{"formula": "SeS2", "sg": "Pa-3", "xc": "TASK", "density of states N(E) averaged over approximately EF ± 0.4 eV [states/eV per atom]": 0.272}
{"formula": "C3H6N10Te3", "sg": "P1", "case": "at 2 GPa", "xc": "HSE06+D3(BJ)", "density of states N(E) averaged over approximately EF ± 0.4 eV [states/eV per atom]": 0.086}
{"formula": "Ta3WO8", "sg": "I4/mmm", "xc": "r2SCAN+D3(BJ)-ATM", "density of states N(E) averaged over approximately EF ± 0.4 eV [states/eV per atom]": 1.028}
{"formula": "In2SbAs", "sg": "P-6m2", "xc": "r2SCAN", "density of states N(E) averaged over approximately EF ± 0.4 eV [states/eV per atom]": 0.417}
{"formula": "IrCo6Ti5", "sg": "No. 65", "xc": "r2SCAN", "density of states N(E) averaged over approximately EF ± 0.4 eV [states/eV per atom]": 0.832}
{"formula": "C14 Laves phase TaCo2", "case": "+1% (0001) biaxial strain, out-of-plane dimension fixed", "xc": "PBEsol", "density of states N(E) averaged over approximately EF ± 0.4 eV [states/eV per atom]": 1.462, "energy difference ΔE with respect to the unstrained lattice [meV atom⁻¹]": 4.743, "average in-plane stress (tensile positive) [GPa]": 6.226}
{"formula": "In5Zn", "sg": "No. 51", "case": "at the lattice parameters of Mg5Zn", "xc": "PBEsol", "density of states N(E) averaged over approximately EF ± 0.4 eV [states/eV per atom]": 0.450}
{"formula": "TaNb2MoCo8", "sg": "No. 156", "xc": "PBEsol", "density of states N(E) averaged over approximately EF ± 0.4 eV [states/eV per atom]": 1.490, "spin polarisation of the electronic states near the Fermi level [%]": -4.60, "Voigt–Reuss–Hill shear modulus [GPa]": 110.8, "modulus of elasticity (Hill average) [GPa]": 290.7, "elastic stiffness constant C11 [GPa]": 427.0, "elastic stiffness constant C12 [GPa]": 154.6}
{"formula": "SnSi7", "sg": "No. 166", "xc": "WC", "density of states N(E) averaged over approximately EF ± 0.4 eV [states/eV per atom]": 0.180}
{"formula": "TaRuCoGa", "sg": "No. 216", "xc": "r2SCAN", "density of states N(E) averaged over approximately EF ± 0.4 eV [states/eV per atom]": 0.359, "spin polarisation of the electronic states near the Fermi level [%]": 93.36, "largest on-site spin moment [Bohr magnetons]": 1.106}
{"formula": "ZrSnS3Se", "sg": "No. 8", "xc": "LDA", "density of states N(E) averaged over approximately EF ± 0.4 eV [states/eV per atom]": 0.216}
{"formula": "Co2CuPtTi2Si6", "sg": "No. 6", "xc": "r2SCAN", "remark": "doubtful: the cells may differ in a second way, such as a distortion that only some of them made, so their differences needn't come from the stated change", "density of states N(E) averaged over approximately EF ± 0.4 eV [states/eV per atom]": 0.611}
{"formula": "C14 YOs2", "case": "+2.4% (0001) biaxial strain", "xc": "PBEsol", "density of states N(E) averaged over approximately EF ± 0.4 eV [states/eV per atom]": 0.989, "average in-plane stress (tensile positive) [GPa]": 5.436}
{"formula": "Pt2CoRu5Al8", "sg": "No. 139", "case": "-2% (100) biaxial strain", "xc": "PBEsol", "density of states N(E) averaged over approximately EF ± 0.4 eV [states/eV per atom]": 0.504, "energy difference ΔE with respect to the unstrained lattice [meV atom⁻¹]": 15.06, "average in-plane stress (tensile positive) [GPa]": -9.456}
{"formula": "MnPd4Ni", "sg": "No. 2", "xc": "PBEsol", "density of states N(E) averaged over approximately EF ± 0.4 eV [states/eV per atom]": 1.202, "spin polarisation of the electronic states near the Fermi level [%]": -21.85, "ω_max(Γ) of the simulation cell [cm-1]": 236.6, "largest on-site spin moment [Bohr magnetons]": 3.765}
{"formula": "orthorhombic MnCoGe", "lab value": "ordered moment = 3.54 μB (for Mn, 1.2 K, neutron powder diffraction)", "xc": "SOGGA", "density of states N(E) averaged over approximately EF ± 0.4 eV [states/eV per atom]": 0.628, "spin polarisation of the electronic states near the Fermi level [%]": -30.25, "largest on-site spin moment [Bohr magnetons]": 3.021}